{"compound": "C3 Si5", "space_group": "#160", "method": "MS-PBEl", "volume [Å³ per atom]": 12}
{"compound": "ordered Mg0.2Zn0.8Se", "space_group": "#119", "system": "-4.5% biaxial strain in the (001) plane", "method": "HISS", "computed Eg (direct) [eV]": 3.066}
{"compound": "Ag1 Be1 Cu1 Sn1 Te4", "space_group": "#82", "method": "LAK", "remark": "doubtful: it includes the strain energy of another functional's geometry", "formation energy from the elements [eV/atom]": -0.2}
{"compound": "O1 Sc2 Sn1", "space_group": "#166", "method": "MS-PBEl", "volume [Å³ per atom]": 17}
{"compound": "Ag3 Nb1 S2 Se1 Te1", "space_group": "#8", "method": "r2SCAN", "shortest Te–neighbor distance in the first coordination shell [angstrom]": 2.737, "d_max from Te to its first coordination shell [angstrom]": 2.754}
{"compound": "C1 N4 Ti2 V3", "space_group": "#187", "method": "MS-PBEl", "volume [Å³ per atom]": 9}
{"compound": "Cu3 In2 O6 Sc1", "space_group": "#164", "method": "HSE06", "computed band-gap energy [eV]": 1.9}
{"compound": "Se2 Te6 Ti1 Zr3", "space_group": "#10", "method": "LDA", "density of states N(E) averaged over approximately EF ± 0.4 eV [states/eV per atom]": 0.388}
{"compound": "SiGe9", "space_group": "I-4m2", "method": "PBEsol", "remark": "doubtful: the gap is so narrow that the bands may be inverted", "me* [m_e]": 0.12}
{"compound": "Cu2 Sn1 Te3", "space_group": "#44", "system": "+3% biaxial strain in the (010) plane", "method": "PET-OMAD-S (machine-learned potential)", "min. optical phonon freq. at Γ (imag. as negative) [cm-1]": 41.96}
{"compound": "Al1 In2 N3", "space_group": "#156", "system": "-1.5% uniaxial strain along [0001]", "method": "N12", "volume [Å³ per atom]": 13}
{"compound": "Ag2In2SeSTe2", "space_group": "P1", "method": "SevenNet-0 (machine-learned potential)", "remark": "without LO-TO splitting", "highest optical phonon frequency at Γ [cm-1]": 251}
{"compound": "Ba1 Li2 O2", "space_group": "#164", "method": "PBEsol", "remark": "doubtful", "directionally averaged hole effective mass (harmonic mean) [m_e]": 1.575}
{"compound": "Ag3 V2 Zn1", "space_group": "#123", "method": "r2SCAN", "remark": "not the ground state; doubtful", "density of states N(E) averaged over approximately EF ± 0.2 eV [states/eV per atom]": 1.031, "Drude plasma energy ħω_p averaged over directions [eV]": 5.117, "in-plane Drude plasma frequency [eV]": 5.830, "ħω_p,c [eV]": 3.250, "⟨ρλ⟩ (orientational average) [10⁻¹⁶ Ω m²]": 8.115, "basal-plane ρλ [10⁻¹⁶ Ω m²]": 6.340}
{"compound": "ordered Cs1.5Rb0.5S", "space_group": "#115", "method": "RS-DDH+SOC", "computed band-gap energy [eV]": 3.8}
{"compound": "Ba2 Cu2 O3", "space_group": "#12", "method": "r2SCAN", "formation energy from the elements [eV/atom]": -1.8}
{"compound": "Al4 Ge1", "space_group": "#87", "method": "MACE-MPA-0 (machine-learned potential)", "min. optical phonon freq. at Γ (imag. as negative) [cm-1]": 116.7}
{"compound": "Br4 Cs1 Fr3 I4", "space_group": "#38", "method": "DSH", "computed Eg (direct) [eV]": 3.500}
{"compound": "chalcopyrite-type zinc tin diphosphide", "system": "+2.4% biaxial strain in the (100) plane, other dimensions held", "method": "PBEsol", "strain energy per atom [meV per atom]": 12.44, "mean in-plane stress σ∥ (positive = tensile) [GPa]": 3.536}
{"compound": "wurtzite boron monophosphide", "method": "LDA", "remark": "without LO-TO splitting", "highest optical phonon frequency at Γ [cm-1]": 817, "observed": "BP (zinc blende, F-43m): highest zone-centre phonon 794 cm⁻¹ (300 K, Raman scattering)"}
{"compound": "Al1 Ga1 N5 Sc3", "space_group": "#107", "method": "MS-B86bl", "volume [Å³ per atom]": 11}
{"compound": "Al3 In2 Ir1 Sc3", "space_group": "#189", "method": "HSE12", "computed band-gap energy [eV]": 0.0}
{"compound": "Ta5 W4", "space_group": "#164", "method": "PET-MAD-S 1.6 (machine-learned potential)", "remark": "without LO-TO splitting", "highest optical phonon frequency at Γ [cm-1]": 161}
{"compound": "Ag3 Cd1 Pt6", "space_group": "#6", "system": "+0.75% biaxial strain in the (010) plane", "method": "PBEsol", "volume [Å³ per atom]": 16}